Calculated properties

- hexagonal C3GeSi4 (space group P6_3mc, No. 186): LAK density of electronic states g(E) within roughly 0.4 eV on either side of the Fermi level 0.185 states/eV per atom
- trigonal CNRuTa (space group P3m1, No. 156): SevenNet-0 (machine-learned potential) (remark: doubtful: it relaxed to a cell whose proportions differ from the given one's by over 8%) lowest zone-center optical phonon frequency (negative if imaginary) -39.10 1/cm
- tetragonal BaPd2Sb2 (space group P4/mmm, No. 123), +1% biaxial strain in the (001) plane: DFT-PBEsol unit cell dimension a 4.543 Å, unit-cell parameter c 6.046 Å, calculated density 7.901 g cm⁻³, avg. NN distance r_NN 2.882 Å, distance from antimony to the closest atom in its first coordination shell 2.712 Å, longest center-to-vertex distance in the Sb coordination polyhedron 3.083 Å
- trigonal Mg3STe5Zn3 (space group P3m1, No. 156): DFT-HSE06 calculated lowest direct band-gap energy E_dir 2.184 eV
- orthorhombic WZr (space group Cmmm, No. 65): PET-OMat-S (machine-learned potential) K_0 157 GPa
- tavorite FeHLiO5P, spins alternating (001) planes: DFT-PBE atomic volume 10.0 A^3/atom; vs expt.: FeHLiO5P (P-1): volume = 9.72 Å³/atom (diffraction)
- tetragonal BaO6PbSn2 (space group P4/mmm, No. 123), at 10 GPa: DFT-PBEsol (remark: doubtful) directional harmonic mean hole mass ⟨1/m_h*⟩⁻¹ 1.354 m_0
- monoclinic As2Ga4P3Sb (space group Cm, No. 8), -2% biaxial strain in the (001) plane: DFT-PBEsol unit cell dimension a 12.49 Å, b-axis length 3.870 Å, unit-cell parameter c 10.36 Å, calculated density 4.817 g cm⁻³, avg. NN distance r_NN 2.397 Å, distance from gallium to the closest atom in its first coordination shell 2.329 Å
- hexagonal Al3Co2Mn3 (space group P-6m2, No. 187): SevenNet-0 (machine-learned potential) single-crystal elastic constant C44 35.86 GPa
- antiperovskite Fe3NZn: DFT-PBE (remark: without LO-TO splitting) highest-frequency Γ mode without LO–TO splitting 552 1/cm
- orthorhombic κ-gallium oxide: DFT-HSE06 calculated band gap E_g 4.28 eV; vs expt.: band gap = 4.9 eV (κ)
- SnC (space group Fm-3m): DFT-PBE formation energy from the elements 1.24 eV/atom
- trigonal CdS3SeZn3 (space group P3m1, No. 156): DFT-PBEsol unit cell dimension a 3.909 Å, unit-cell parameter c 12.90 Å, calculated density 4.706 g cm⁻³, avg. NN distance r_NN 2.351 Å
- orthorhombic AlAsInN (space group Pmm2, No. 25): DFT-PBE avg. Fermi velocity v_F 7.385 10⁵ m/s
- monoclinic BrTa2 (space group C2/m, No. 12): SevenNet-l3i5 (machine-learned potential) (remark: without LO-TO splitting) highest-frequency Γ mode without LO–TO splitting 160 1/cm
- hexagonal lithium iodide (space group P6_3/mmc, No. 194): RPBE+D3 (remark: without LO-TO splitting) highest-frequency Γ mode without LO–TO splitting 330 1/cm; vs expt.: LiI (Fm-3m): highest zone-centre phonon = 144 cm⁻¹ (film, far-infrared transmission)
- orthorhombic O2SnZn (space group Pmm2, No. 25), at 4 GPa: PBE+D3(BJ) atomic volume 14.6 A^3/atom
- orthorhombic K2MnS2 (space group Ibam, No. 72), +1.6% uniaxial strain along [100]: MACE-MPA-0+D3(BJ) (machine-learned potential) atomic volume 26.9 A^3/atom; vs expt.: unstrained K2MnS2 (Ibam): volume = 27.06 Å³/atom (diffraction)
- tetragonal MgO2Sn (space group P4mm, No. 99): LDA+U average electron effective mass 0.50 m_0
- FeCoNi (space group P3m1), +0.5% biaxial strain in the (0001) plane: MEAM (force field) elastic strain energy 0.610 meV atom⁻¹, mean in-plane stress σ_∥ (positive = tensile) 1.710 GPa
- monoclinic Ge7Se5SnTe3 (space group Pm, No. 6), +1.5% biaxial strain in the (001) plane: DFT-HSE06 calculated band gap E_g 1.05 eV
- orthorhombic KLaO6Ti2 (space group Pmm2, No. 25): DFT-PBEsol atomic volume 11.8 A^3/atom
- cubic barium stannate (space group Pm-3m, No. 221), +3% biaxial strain in the (111) plane: DFT-r2SCAN mean in-plane stress σ_∥ (positive = tensile) 8.935 GPa
- VSe2 (space group P-3m1): r2SCAN+rVV10 (remark: doubtful) atomic volume 20.6 A^3/atom
- rhombohedral antimony selenide (space group R-3m, No. 166): DFT (LDA) atomic volume 25.3 A^3/atom; vs expt.: Sb2Se3 (Pnma): volume = 27.09 Å³/atom (diffraction)
- GeS4Sb2, isolated sheet: rev-vdW-DF2 (remark: doubtful) conduction band minimum below the vacuum level 6.10 eV
- trigonal SSe3TaW (space group P3m1, No. 156): rev-vdW-DF2 atomic volume 20.9 A^3/atom
- Hf2S3Se3Ti, isolated sheet: SCAN conduction band minimum below the vacuum level 5.33 eV
- monoclinic MoO8TiWZr (space group Pm, No. 6): DFT-PBEsol total magnetic moment per atom 0.14 Bohr magnetons per atom
- 2H-germanium carbide: WC atomic volume 12.1 A^3/atom
- rhombohedral ordered Sn0.2Si0.3Ge0.5 (space group R3m, No. 160): SevenNet-l3i5 (machine-learned potential) atomic volume 24.7 A^3/atom
- rhombohedral Bi2STe2 (space group R-3m, No. 166), -0.8% biaxial strain in the (0001) plane: GW (G₀W₀@PBE) calculated band gap E_g 0.41 eV; vs expt.: unstrained Bi2STe2 (R-3m): band gap = 0.22 eV (polycrystal, from the Seebeck coefficient against temperature)